crystal, symmetry, case, functional, remark, result, measured
Ga2AlAs3, I-4m2, -, DFT (PBE), -, average volume per atom 24 Å³ per atom, -
Cd4 Mg2 S3 Se3, P3m1, -, MACE-MPA-0 (machine-learned potential), -, bulk modulus B 46 GPa, -
Hf3 N5 V2, Immm, on the lattice of Hf3Zr2N5, DFT (PBE), doubtful, spin polarization around the Fermi energy 33.89 %; maximum local spin moment 1.624 μB, -
ordered AlP0.5As0.5, P3m1, -1.6% uniaxial strain along [0001], GW (G₀W₀@PBE), -, calculated band gap Eg 2.4 eV, -
Fe2 Si1, P63/mmc, -, revTPSS, -, total magnetic moment per atom 1.1 μB per atom, -
rock-salt BaS, -, "+2% uniaxial strain along [001], other dimensions held", GW (G₀W₀@PBE), -, calculated minimum vertical band gap 3.555 eV, "unstrained BaS (NaCl type, Fm-3m): smallest direct gap = 3.94 eV (single crystal, 2 K, direct gap at X point)"
F7 Fe1 Hf1, P21/m, -, DFT (r2SCAN), -, maximum local spin moment 4.280 μB, -
ordered MgS0.5Se0.5, P-4m2, -, hybrid DFT (HSE06), -, calculated band gap Eg 3.7 eV, -
ordered Cd0.5Hg0.5Te, P3m1, -, Stillinger-Weber (force field), -, average volume per atom 34 Å³ per atom, -
Co1 Si1, P63/mmc, -, WC, -, formation energy -0.4 eV atom⁻¹, Co1 Si1 (P213): formation enthalpy = -100 kJ/mol (298 K)
ordered Zr0.5Ti0.5O2, P2/c, +2% biaxial strain in the (010) plane, DFT (PBE), -, calculated minimum vertical band gap 2.861 eV, "unstrained Zr0.5Ti0.5O2 (alloy, Pbcn): band gap = 3.65 eV (diffuse reflectance at room temperature)"
Br1 Cl1 Cs1 Tl1, P4mm, -, DFT (PBE), -, average volume per atom 43 Å³ per atom, -